Within r2SCANh, a Mg_La⁰ center in orthorhombic MgLaNO [Pca21] (32-atom cell) is found to have a theoretical widest gap in the density of states around EF of 2.130 eV, a theoretical electronic gap between occupied and empty levels of 0.000 eV and a maximum site-projected spin moment of 0.248 Bohr magnetons.

Ba3CaTe4 [Cmmm] was studied in HSE06, where its theoretical widest gap in the density of states around EF equals 2.270 eV and its theoretical electronic gap between occupied and empty levels equals 2.270 eV.

Within HSE06, an In_Sc center in wolframite-type ScTaO4 [P2/c] (1 in 8) is found to have a theoretical widest gap in the density of states around EF of 5.639 eV and a theoretical electronic gap between occupied and empty levels of 5.639 eV.

A H_i⁰ center in trigonal BaRuSbO6 [P312] (27-atom cell) was studied in B3PW91 (remark: doubtful), where its theoretical widest gap in the density of states around EF equals 1.283 eV and its theoretical electronic gap between occupied and empty levels equals 1.283 eV.

Within rev-vdW-DF2, monoclinic Zn4S3Te [Cm] is found to have a theoretical widest gap in the density of states around EF of 0.747 eV and a theoretical electronic gap between occupied and empty levels of 0.747 eV.

Within HSE06, triclinic copper zinc indium sulfide (Cu2ZnIn2S5) [P1] is found to have a theoretical widest gap in the density of states around EF of 1.191 eV and a theoretical electronic gap between occupied and empty levels of 1.191 eV.

A V_Y⁰ center in scheelite LiYF4 (24-atom cell) was studied in HSE06 (remark: doubtful: the cell, or its vacuum, may be too small for this result), where its theoretical widest gap in the density of states around EF equals 6.111 eV and its theoretical electronic gap between occupied and empty levels equals 3.079 eV. In experiments on undoped LiYF4 (scheelite, I41/a), the band gap is 10.0 eV.

A Te_Se center in orthorhombic SiSSe [Cmmm] (1 in 16) was studied in PBEsol+D3(BJ), where its theoretical widest gap in the density of states around EF equals 1.928 eV and its theoretical electronic gap between occupied and empty levels equals 1.928 eV.

Within MS-PBEl, monoclinic Ga4AlP4Sb [Cm] is found to have a theoretical widest gap in the density of states around EF of 0.986 eV and a theoretical electronic gap between occupied and empty levels of 0.986 eV.

Within B3LYP, a Pd_Sn center in orthorhombic strontium tin oxide (SrSnO3) [Imma] (1 in 6) is found to have a theoretical widest gap in the density of states around EF of 3.369 eV and a theoretical electronic gap between occupied and empty levels of 3.369 eV. Measurements on undoped SrSnO3 (Pnma) find a band gap of 4.1 eV.

hexagonal Bi2Si3O9 [P63/m] was studied in GW (G0W0@r2SCAN), where its theoretical widest gap in the density of states around EF equals 5.698 eV and its theoretical electronic gap between occupied and empty levels equals 5.698 eV.

trigonal SnPt2SSe5 [P3m1] was studied in mTASK, where its theoretical widest gap in the density of states around EF equals 0.642 eV and its theoretical electronic gap between occupied and empty levels equals 0.642 eV.

Within r²SCAN, a V_Li⁰ center in tetragonal Li2SrSiO4 [I-42m] (32-atom cell) is found to have a theoretical widest gap in the density of states around EF of 5.884 eV and a theoretical electronic gap between occupied and empty levels of 0.025 eV.

Within HSE06, tetragonal thallium chromium iron fluoride (Tl2CrFeF6) [I4/mmm] is found to have a theoretical widest gap in the density of states around EF of 2.597 eV, a theoretical electronic gap between occupied and empty levels of 2.597 eV and a maximum site-projected spin moment of 3.738 Bohr magnetons.

A Mn_B center (6-fold site) in α-rhombohedral B (1 in 48) was studied in GW (G0W0@r2SCAN), where its theoretical widest gap in the density of states around EF equals 0.571 eV and its theoretical electronic gap between occupied and empty levels equals 0.571 eV. In the lab, undoped B (phase not stated) shows a band gap of 1.56 eV.

A neutral Fe interstitial in Rb2MgFeH6 [P-3m1] (60-atom cell) was studied in HSE06, where its theoretical widest gap in the density of states around EF equals 1.457 eV, its theoretical electronic gap between occupied and empty levels equals 0.587 eV, its total spin moment ms of the cell equals 4 Bohr magnetons and its maximum site-projected spin moment equals 2.559 Bohr magnetons.

A V_Cl⁰ center in tetragonal cesium platinum chloride (Cs2PtCl4) [P4/mmm] (28-atom cell) was studied in DD-RSH-CAM, where its theoretical widest gap in the density of states around EF equals 4.989 eV, its theoretical electronic gap between occupied and empty levels equals 4.989 eV, its total spin moment ms of the cell equals 1 Bohr magnetons and its maximum site-projected spin moment equals 0.635 Bohr magnetons.

An As_P⁰ center (site 4 of 5) in trigonal In2Al4P5As [P3m1] (48-atom cell) was studied in r²SCAN, where its theoretical widest gap in the density of states around EF equals 1.718 eV and its theoretical electronic gap between occupied and empty levels equals 1.718 eV.

Cr substituting for Mg (4-fold site) in Mg3BN3 [P63/mmc] (1 in 18) was studied in HSE12s, where its theoretical widest gap in the density of states around EF equals 2.259 eV, its theoretical electronic gap between occupied and empty levels equals 2.259 eV, its total spin moment ms of the cell equals 4 Bohr magnetons and its maximum site-projected spin moment equals 3.221 Bohr magnetons.

Pt3BSi8P6 [P1] (far pair) was studied in HSE06 (remark: doubtful), where its theoretical widest gap in the density of states around EF equals 0.840 eV.

Within HSE06, a V_H⁰ center in cubic cesium cobalt hydride (Cs3CoH6) [Fm-3m] (30-atom cell) is found to have a theoretical widest gap in the density of states around EF of 2.519 eV, a theoretical electronic gap between occupied and empty levels of 2.519 eV, a total spin moment ms of the cell of 1 Bohr magnetons and a maximum site-projected spin moment of 0.885 Bohr magnetons.

Within HSEsol, an As_S center in orthorhombic cesium gold sulfide (CsAuS) [Cmcm] (1 in 8) (remark: doubtful) is found to have a theoretical widest gap in the density of states around EF of 1.252 eV.

A V_Al⁰ center in orthorhombic AlBP2 [Pmn21] (32-atom cell) was studied in HISS, where its theoretical widest gap in the density of states around EF equals 1.046 eV, its theoretical electronic gap between occupied and empty levels equals 1.046 eV, its total spin moment ms of the cell equals 1 Bohr magnetons and its maximum site-projected spin moment equals 0.330 Bohr magnetons.

A Pt_Ge center in stannite Cu2ZnGeS4 (1 in 4) was studied in HSE06, where its theoretical widest gap in the density of states around EF equals 0.671 eV and its theoretical electronic gap between occupied and empty levels equals 0.000 eV. Measurements on undoped Cu2ZnGeS4 (stannite, I-42m) find a band gap of 2.25 eV (300 K, direct).

Within HSE06, a S_Se center (next to 3 Na, 2 Sc and 1 Y) in monoclinic sodium yttrium scandium selenide (Na2YScSe4) [P2/m] (12.5% S) is found to have a theoretical widest gap in the density of states around EF of 2.436 eV and a theoretical electronic gap between occupied and empty levels of 2.436 eV.

Within PBEsol+U, a Ti_Cd center in wurtzite CdS [P63mc] (25% Ti) (remark: doubtful: the cell isn't fully relaxed) is found to have a theoretical widest gap in the density of states around EF of 0.557 eV and a theoretical electronic gap between occupied and empty levels of 0.000 eV. In experiments on undoped CdS (wurtzite, P63mc), the band gap is 2.45 eV.

Within HSE06, 2H-SiC [P63mc] is found to have a theoretical widest gap in the density of states around EF of 3.183 eV and a theoretical electronic gap between occupied and empty levels of 3.183 eV. When it is measured, the band gap is 3.3 eV (2H).

Within HSE06, tetragonal gallium tin telluride (Ga2SnTe) [I-42d] is found to have a theoretical widest gap in the density of states around EF of 0.684 eV and a theoretical electronic gap between occupied and empty levels of 0.684 eV.

Within r²SCAN, a Ge_Al center (site 2 of 2) in monoclinic indium aluminum phosphide (In2AlP3) [Pm] (1 in 4) is found to have a theoretical widest gap in the density of states around EF of 0.664 eV and a theoretical electronic gap between occupied and empty levels of 0.000 eV.

Y substituting for Hf in HfS3 [P21/m] (1 in 8) was studied in HSE06+D3(BJ), where its theoretical widest gap in the density of states around EF equals 1.566 eV, its theoretical electronic gap between occupied and empty levels equals 0.264 eV, its total spin moment ms of the cell equals 1 Bohr magnetons and its maximum site-projected spin moment equals 0.088 Bohr magnetons. In experiments on undoped HfS3 (ZrSe3 type, P21/m), the optical gap is 2.8 eV (optical absorption).

Within DD-r2SCANH, Cu substituting for Te (4-fold site) in Ga2Te5 [I4/m] (1 in 20) is found to have a theoretical widest gap in the density of states around EF of 0.535 eV, a theoretical electronic gap between occupied and empty levels of 0.535 eV, a total spin moment ms of the cell of 1 Bohr magnetons and a maximum site-projected spin moment of 0.251 Bohr magnetons. In experiments on Ga2Te5 (I4/m), the smallest direct gap is 1.36 eV (film, optical absorption corrected for scattering).

Within MS0, a Mo_V center in trigonal barium hafnium vanadium oxide (BaHfV2O8) [P-3m1] (1 in 6) is found to have a theoretical widest gap in the density of states around EF of 3.400 eV and a theoretical electronic gap between occupied and empty levels of 0.000 eV.